Simulation summary

BaIrO3 in Pm-3m was studied in BEEF-vdW, where its ΔHf equals -1.5 eV/atom.
Within revPBE+D3, perovskite KMgF3 is found to have a cell volume per atom of 13 Å^3/atom. Measurements on KMgF3 (Pm-3m) find a volume of 12.67 Å³/atom (diffraction).
Ba3Bi2TeO9 in P-3c1 (on the r2SCAN structure) was studied in DD-r2SCANH with spin-orbit coupling, where its theoretical minimum vertical gap between the valence and conduction bands equals 3.02 eV.
BaLa2In2S7 in Pbam was studied in AM05, where its unit-cell edge length a equals 11.548 Å, its lattice constant b equals 12.315 Å and its unit-cell edge length c equals 4.052 Å.
Within HSE, Na3Sn2ClF6 in R-3c (on the r2SCAN structure) is found to have a theoretical E_gap of 4.2 eV. In the lab, it shows a band gap of 3.88 eV (UV-vis-NIR diffuse reflectance).
Within rev-vdW-DF2, Sc3CrO6 in R-3 is found to have a ΔHf of -3.3 eV/atom.
Within r2SCAN+rVV10, filled skutterudite CeFe4P12 in Im-3 is found to have a G (polycrystalline average) of 148 GPa, an aggregate Young's modulus of 344 GPa, a ν_iso of 0.167, a c11 of 383 GPa, a c12 of 67.6 GPa and a c13 of 67.6 GPa.
HoFeO3 in Pnma was studied in RPBE, where its high-frequency dielectric constant equals 9.99.
half-Heusler ZrCoSb was studied in LDA, where its longitudinal sound velocity equals 5.73 km s⁻¹, its transverse acoustic velocity equals 3.24 km s⁻¹ and its T_Debye equals 410 K. In the lab, ZrCoSb (F-43m) shows a longitudinal speed of sound of 5.623 km/s, a transverse speed of sound of 3.134 km/s (quoted via Li et al. 2015) and a Debye temperature of 392 K (polycrystal, from elastic constants, from speeds of sound).
Cr3Si in Pm-3n was studied in B3LYP, where its spin magnetic moment μS on the chromium atom equals 3.20 μB.
Within LDA, rock-salt NaCl is found to have a unit-cell edge length a of 5.463 Å. Measurements on it find a = 5.638 Å (rock salt).
bcc Cr was studied in rVV10, where its bulk modulus B equals 213 GPa. Experimentally, it has a bulk modulus of 160 GPa (298 K).
Within RPA, α-Cr2O3 (lattice parameters and atomic positions from r2SCAN+U) is found to have a bulk modulus B of 235 GPa. Experiment gives Cr2O3 (R-3c) a bulk modulus of 231 GPa (powder, X-ray diffraction under hydrostatic compression).
orthorhombic SrPbO3 was studied in GGA-PBE, where its ΔHf equals -1.7 eV/atom. In the lab, it shows a formation enthalpy of -949.4 kJ/mol (powder, 298.15 K, isoperibol solution calorimetry in 6M HCl).
Within r2SCANh, δ-AlO(OH) in Pmn21 is found to have a bulk modulus B of 175 GPa. Experiment gives it a bulk modulus of 152 GPa (powder, static compression).
Within r2SCAN+D3, BaEu2ZnO5 in Pnma is found to have a theoretical minimum vertical gap between the valence and conduction bands of 0.29 eV.
Within revTPSS, delafossite AgInO2 in R-3m is found to have a unit-cell edge length a of 3.288 Å and a unit-cell edge length c of 19.009 Å. In experiments on it, a = 3.277, c = 18.887 Å (3-layer polytype, powder XRD).
CaC2-type LuC2 was studied in PBE+D3, where its cell volume per atom equals 13 Å^3/atom.
Within LAK, EuIr2Si2 in I4/mmm is found to have a net magnetic moment μ of 1.4 Bohr magnetons per atom.
Within HSE06 with spin-orbit coupling, zero-dimensional perovskite Cs4PbBr6 (r2SCAN+rVV10 optimized structure) is found to have a theoretical minimum vertical gap between the valence and conduction bands of 3.95 eV. Experimentally, it has an optical gap of 3.6 eV (powder, 295 K, diffuse reflectance).
Within PBE+D3, Co2B in I4/mcm is found to have a cell volume per atom of 8 Å^3/atom. Measurements on Co2B (I4/mcm) find a volume of 8.85 Å³/atom (diffraction).
Ti2GeC MAX phase in P63/mmc was studied in rVV10, where its c33 equals 281 GPa, its c44 equals 112 GPa and its c66 equals 100 GPa.
Within GGA-PBEsol, wurtz-stannite AgCd2GaS4 is found to have a ΔHf of -0.6 eV/atom.
B2 LuIr in Pm-3m was studied in BEEF-vdW, where its unit-cell edge length a equals 3.373 Å. Measurements on it find a = 3.33 Å (diffraction).
cubic TiBr4 was studied in BLYP (remark: it relaxed far from the starting structure), where its unit-cell edge length a equals 20.630 Å. When TiBr4 (Pa-3) is measured, a = 11.27 Å (D1_1 (SnI4 type), diffraction).
cubic Laves phase YRh2 was studied in revTPSS, where its ΔHf equals -0.7 eV/atom. Measurements on it find a formation enthalpy of -196.2 kJ/mol (powder, direct synthesis calorimetry at 1473 K).
SbAs in R3m was studied in r2SCAN+D4, where its ΔHf equals 0.0 eV/atom.
Within AM05, Cs2TeI6 in Fm-3m is found to have a cell volume per atom of 48 Å^3/atom.
Within SCAN, ThOTe in P4/nmm is found to have a unit-cell edge length a of 4.130 Å and a unit-cell edge length c of 7.646 Å. When it is measured, a = 4.118, c = 7.549 Å (PbFCl type).
Within MS2, KCu3S2 in C2/m is found to have a unit-cell edge length a of 14.380 Å, a lattice constant b of 3.839 Å, a unit-cell edge length c of 8.243 Å and a β angle of 112.73 deg. Experiment gives KCu3S2 (C2/m) a = 14.773, b = 3.946, c = 8.182 Å (single crystal, X-ray diffraction, on the paper's own axes).
Ba2GdInSe5 in Cmc21 was studied in r2SCAN0, where its theoretical minimum vertical gap between the valence and conduction bands equals 3.03 eV. Measurements on it find a band gap of 2.24 eV (diffuse reflectance).
Ca4Al6WO16 in I-43m was studied in revPBE+D3 (remark: D3 may have made this false), where its c33 equals 104 GPa, its c44 equals 50.5 GPa and its c66 equals 50.5 GPa.